Computed values

We ran DSH on BaVI₄ (P2/m, no. 10) and found that its net magnetization is 0.50 μ_B/atom.
When CeBiTe (P4/nmm) (-3% biaxial strain in the (100) plane) is calculated with DFT-r2SCAN (remark: doubtful: the cells may be in different spin or electronic states, so their differences needn't come from the stated change), the net magnetization is 0.27 μ_B/atom.
We ran DFT-PBEsol on ZrRu2N (P4/nmm) (on the lattice of ZrNb2N) and found that its net magnetization is 0.12 μ_B/atom.
When Sr₂FeTaO₆ (P4/mmm, no. 123) (ε_biax = +3% in the (001) plane, all other strains zero) is calculated with vdW-DF-cx, the net magnetization is 0.39 μ_B/atom.
We ran DFT-HSE06 on V2Ni12Si7 (P-3) and found that its net magnetization is 0.29 μ_B/atom.
When FeCo₃Ni₄ (Immm, no. 71) ((100) in-plane biaxial strain of +1.6%) is calculated with OFR2, the net magnetization is 1.31 μ_B/atom.
When barium nickel trioxide (Pm3̄m, no. 221) is calculated with DFT-HSE06, the net magnetization is 0.00 μ_B/atom.
When TiCo4Cu3 (I4/mmm) (at 9 GPa) is calculated with DFT-PBEsol, the net magnetization is 0.52 μ_B/atom.
We ran DFT-r2SCAN on NiTaF6 (P4/mmm) (P4/mmm order with 67% unlike pairs) and found that its net magnetization is 0.36 μ_B/atom.
We ran r2SCAN+rVV10 on VNb₂S₃Se₃ (P3m1, no. 156) (fixed TaNb₂S₃Se₃ cell) and found that its net magnetization is 0.13 μ_B/atom.
We ran DFT-r2SCAN on UAsTe (P4/nmm, no. 129) and found that its net magnetization is 0.85 μ_B/atom. Experiment gives UAsTe (I4/mmm) a saturation moment per atom of 0.43 μB (magnetization).
We ran DFT (LDA) on SbNiF₆ (R3̄, no. 148) (at 3 GPa) and found that its net magnetization is 0.20 μ_B/atom.
We ran DFT-r2SCAN on FeSe (P63/mmc) (remark: not the ground state; doubtful: it relaxed to a cell whose proportions differ from the given one's by over 8%) and found that its net magnetization is 1.80 μ_B/atom.
We ran TASK on Mg₂Al₂MnS₆ (C2/m, no. 12) and found that its net magnetization is 0.45 μ_B/atom.
When TiRuFe₂ (P4/mmm, no. 123) is calculated with revTPSS (remark: not the ground state), the net magnetization is 1.30 μ_B/atom.
We ran B3PW91 on TlMnF3 (Pm-3m) (+2% uniaxial strain along [001], other dimensions held) and found that its net magnetization is 0.00 μ_B/atom.
When NiCu₃O₆ (Cmmm, no. 65) is calculated with MS0, the net magnetization is 0.43 μ_B/atom.
We ran HISS on LaMoO₄ (I4₁/amd, no. 141) (fixed GdMoO₄ cell) and found that its net magnetization is 0.17 μ_B/atom.
We ran DFT-HSE06 on Fe₄STe₃ (P4mm, no. 99) ((001) in-plane biaxial strain of +3%) and found that its net magnetization is 0.99 μ_B/atom.
When K₂MnGeF₆ (R3̄, no. 148) ((0001) in-plane biaxial strain of +2%) is calculated with DFT-HSE06, the net magnetization is 0.50 μ_B/atom.
We ran TM on USiS (P4/nmm, no. 129) and found that its net magnetization is 0.59 μ_B/atom.
We ran DFT-r2SCAN on Pu₄SeS₃ (Pm3̄m, no. 221) ((001) in-plane biaxial strain of +0.8%) and found that its net magnetization is 2.85 μ_B/atom.
When CrAl₃ (I4/mmm, no. 139) is calculated with DFT-PBEsol (remark: not the ground state), the net magnetization is 0.51 μ_B/atom.
We ran DFT-r2SCAN on dimanganese nitride (Pnnm, no. 58) ((001) in-plane biaxial strain of +1%) and found that its net magnetization is 1.70 μ_B/atom.